First-principles data

With DFT-r2SCAN, we obtain for the (110) Ta$_{3}$O$_{6}$N surface (Cm, monoclinic) a surface energy of 1.1 J/m2.
Calculations on Al2CS (Pna21) with DFT-HSE06 yield a calculated band gap of 3.6 eV.
Calculations on BiScO$_{4}$ (Cmmm, orthorhombic) with DFT-r2SCAN yield a density of 6.83 g/cm³, an energy above competing phases of 22 meV/atom and a cohesive energy of 5.08 eV/atom.
With r²SCAN+rVV10, we obtain for CdSb-type zinc monoarsenide a net magnetic moment of 0.0 μB/atom.
Calculations on Ti3Ge2 (P4/mbm) with DFT-r2SCAN yield a density of 5.99 g/cm³, an energy above competing phases of 46 meV/atom, a cohesive energy of 5.05 eV/atom and a states at Fermi level of 0.71 per eV per atom.
With r²SCAN+rVV10, we obtain for Co$_{2}$TaTe$_{2}$ (Pnma, orthorhombic) an exfoliation energy of 23.53 meV/Å².
With DFT-HSE06, we obtain for zircon-type praseodymium orthovanadate (remark: 4f levels left out) a calculated least direct gap of 4.53 eV and a calculated band gap with spin-orbit coupling of 4.53 eV. Experimentally, it has a band gap of 3.06 eV (optical absorption).
With r²SCAN+rVV10, we obtain for In9SnTe6 (I4/m) a net magnetic moment of 0.0 μB/atom.